{"formula": "Ag2CrGeO5", "sg": "P4/nmm", "xc": "PBE+U", "lattice parameter along the a axis [Å]": 6.783, "cell length c [Å]": 5.310}
{"formula": "ordered KCl₀.₇₅Br₀.₂₅", "sg": "R-3m", "case": "+3% biaxial strain in the (0001) plane", "xc": "GGA-PBEsol", "lattice parameter along the a axis [Å]": 4.600, "cell length c [Å]": 42.40, "density ρ [g cm⁻³]": 2.197, "average nearest-neighbor distance [Å]": 3.178, "shortest K nearest-neighbour distance [Å]": 3.164, "longest K bond length in the first coordination shell [Å]": 3.266}
{"formula": "3R-CuInO₂", "case": "-2% biaxial strain in the (0001) plane", "xc": "GGA-PBEsol", "lattice parameter along the a axis [Å]": 3.244, "cell length c [Å]": 17.53, "density ρ [g cm⁻³]": 6.558, "average nearest-neighbor distance [Å]": 1.913, "shortest In nearest-neighbour distance [Å]": 2.169, "longest In bond length in the first coordination shell [Å]": 2.169, "expt.": "unstrained CuInO2 (delafossite, R-3m): a = 3.292, c = 17.388 Å"}
{"formula": "PbZnTe2", "sg": "P-6m2", "xc": "PBE+D3(BJ)", "lattice parameter along the a axis [Å]": 4.329, "cell length c [Å]": 17.89, "density ρ [g cm⁻³]": 6.036, "average nearest-neighbor distance [Å]": 2.788, "shortest Zn nearest-neighbour distance [Å]": 2.563, "longest Zn bond length in the first coordination shell [Å]": 2.563}
{"formula": "ScInSi₂O₇", "sg": "C2", "xc": "GGA-PBEsol", "lattice parameter along the a axis [Å]": 6.572, "lattice constant b [Å]": 8.582, "cell length c [Å]": 4.727, "density ρ [g cm⁻³]": 4.187, "average nearest-neighbor distance [Å]": 1.726, "conventional unit-cell parameter β [deg]": 102.7}
{"formula": "BaSr₂Sn₃O₉", "sg": "P4/mmm", "xc": "GGA-PBEsol", "lattice parameter along the a axis [Å]": 4.084, "cell length c [Å]": 12.25, "density ρ [g cm⁻³]": 6.604, "average nearest-neighbor distance [Å]": 2.205}
{"formula": "ordered Si₀.₅Ge₀.₅", "sg": "Pmma", "xc": "GGA-PBE", "lattice parameter along the a axis [Å]": 3.960, "lattice constant b [Å]": 3.967, "cell length c [Å]": 5.597, "density ρ [g cm⁻³]": 3.804, "average nearest-neighbor distance [Å]": 2.406, "shortest Ge nearest-neighbour distance [Å]": 2.426}
{"formula": "MgBi2TiO6", "sg": "R3", "xc": "LDA", "lattice parameter along the a axis [Å]": 5.523, "cell length c [Å]": 13.64, "density ρ [g cm⁻³]": 8.104, "average nearest-neighbor distance [Å]": 2.020, "shortest O nearest-neighbour distance [Å]": 1.881, "longest O bond length in the first coordination shell [Å]": 2.378}
{"formula": "ZrTi₆N₇", "sg": "C2/m", "xc": "GGA-PBEsol", "lattice parameter along the a axis [Å]": 9.989, "lattice constant b [Å]": 3.017, "cell length c [Å]": 9.051, "density ρ [g cm⁻³]": 5.832, "average nearest-neighbor distance [Å]": 2.088, "conventional unit-cell parameter β [deg]": 95.78}
{"formula": "GeBi₂Te₄", "case": "isolated sheet", "xc": "GGA-PBE", "lattice parameter along the a axis [Å]": 4.340, "average nearest-neighbor distance [Å]": 3.038, "z_max − z_min of the atomic positions [Å]": 11.33}
{"formula": "Fe₃RhCo₂", "sg": "Pmma", "case": "+0.8% uniaxial strain along [001]", "xc": "GGA-PBE", "lattice parameter along the a axis [Å]": 5.784, "lattice constant b [Å]": 2.887, "cell length c [Å]": 8.796, "density ρ [g cm⁻³]": 8.781, "average nearest-neighbor distance [Å]": 2.488, "shortest Co nearest-neighbour distance [Å]": 2.451}
{"formula": "NaCuInS₃", "sg": "Imm2", "xc": "GGA-PBE", "lattice parameter along the a axis [Å]": 3.705, "lattice constant b [Å]": 4.571, "cell length c [Å]": 14.37, "density ρ [g cm⁻³]": 4.061, "average nearest-neighbor distance [Å]": 2.430}
{"formula": "PdNi", "sg": "P-6m2", "case": "no spin", "xc": "GGA-PBE", "lattice parameter along the a axis [Å]": 2.694, "cell length c [Å]": 4.243, "density ρ [g cm⁻³]": 10.29, "average nearest-neighbor distance [Å]": 2.630}
{"formula": "WS2", "sg": "P63/mmc", "xc": "PBE+D3(BJ)", "lattice parameter along the a axis [Å]": 3.154, "cell length c [Å]": 12.13, "density ρ [g cm⁻³]": 7.881, "average nearest-neighbor distance [Å]": 2.407, "expt.": "a = 3.154, c = 12.362 Å (tungstenite), density 7.4 g/cm³"}
{"formula": "ScGe₂SbTe₅", "sg": "P3m1", "case": "at 0.5 GPa", "xc": "rev-vdW-DF2", "lattice parameter along the a axis [Å]": 4.200, "cell length c [Å]": 16.97, "density ρ [g cm⁻³]": 6.084, "average nearest-neighbor distance [Å]": 2.921, "shortest Sb nearest-neighbour distance [Å]": 2.966, "longest Sb bond length in the first coordination shell [Å]": 3.260}
{"formula": "cotunnite-type SnCl₂", "sg": "Pnma", "case": "+3% biaxial strain in the (100) plane", "xc": "rev-vdW-DF2", "lattice parameter along the a axis [Å]": 7.521, "lattice constant b [Å]": 4.514, "cell length c [Å]": 9.463, "density ρ [g cm⁻³]": 3.920, "average nearest-neighbor distance [Å]": 2.734, "shortest Sn nearest-neighbour distance [Å]": 2.688, "expt.": "SnCl2 (Pnma): a = 7.793, b = 4.43, c = 9.207 Å (diffraction, on the paper's own axes); unstrained SnCl2 (orthorhombic, Pnma): density 3.9 g/cm³"}